We ran MACE-MPA-0 (machine-learned potential) on ScRhPtPd (Pmmm) (remark: without LO-TO splitting) and found that its top zone-centre optical mode is 211 1/cm.

We ran r2SCAN meta-GGA on CuZnAs (P63mc, hexagonal) (biaxially strained by +2.4% in the (11-20) plane) (remark: without LO-TO splitting) and found that its top zone-centre optical mode is 222 1/cm.

We ran DFT (PBEsol) on ε-Ag3Sn (Pmmn, orthorhombic) (remark: without LO-TO splitting) and found that its top zone-centre optical mode is 162 1/cm.

We ran r2SCAN meta-GGA on PbWO4 (Cmcm, orthorhombic) (remark: without LO-TO splitting) and found that its top zone-centre optical mode is 889 1/cm. Experiment gives PbWO4 (scheelite, I41/a) a highest zone-centre phonon of 906 cm⁻¹ (300 K, Raman scattering).

We ran DFT (PBEsol) on In4Al2PSb5 (P3m1, trigonal) (remark: without LO-TO splitting) and found that its top zone-centre optical mode is 322 1/cm.

We ran MACE-MPA-0 (machine-learned potential) on HfTaNbAl9 (Fmm2, orthorhombic) (remark: without LO-TO splitting) and found that its top zone-centre optical mode is 375 1/cm.

When PbPtWO6 (P312) is calculated with HSE06 hybrid DFT (remark: without LO-TO splitting), the top zone-centre optical mode is 784 1/cm.

When InAlN2 (P3m1) (at 2 GPa) is calculated with DFT (PBEsol) (remark: without LO-TO splitting), the top zone-centre optical mode is 719 1/cm.

When HgSc4As4Se (R3m, rhombohedral) is calculated with PET-OMAD-S+D3(BJ) (machine-learned potential) (remark: without LO-TO splitting), the top zone-centre optical mode is 297 1/cm.

We ran r2SCAN meta-GGA on Cs2WOCl5 (I4mm, tetragonal) (remark: without LO-TO splitting) and found that its top zone-centre optical mode is 971 1/cm.

When MgLaCu2 (Fm-3m, cubic) (biaxially strained by +1.2% in the (111) plane) is calculated with HSE12s (remark: without LO-TO splitting), the top zone-centre optical mode is 208 1/cm.

We ran DFT (PBEsol) on cubic CaZrF6 (Fm-3m) (remark: without LO-TO splitting) and found that its top zone-centre optical mode is 622 1/cm. In experiments on it, the highest zone-centre phonon is 637 cm⁻¹ (powder, 295 K, micro-Raman).

We ran rigid-ion Morse (force field) on Ca2SnO4 (Pbam, orthorhombic) (remark: without LO-TO splitting) and found that its top zone-centre optical mode is 724 1/cm.

We ran DFT (PBEsol) on CoW (Pm-3m, cubic) (in the unit cell of CoFe) (remark: doubtful: the cells may be in different spin or electronic states, so their differences needn't come from the stated change; without LO-TO splitting) and found that its top zone-centre optical mode is 180 1/cm.

When Ti3Si (Pm-3n) is calculated with SevenNet-0 (machine-learned potential) (remark: without LO-TO splitting), the top zone-centre optical mode is 281 1/cm.

We ran r2SCAN meta-GGA on Ga4AlBAs6 (P3m1) (remark: without LO-TO splitting) and found that its top zone-centre optical mode is 637 1/cm.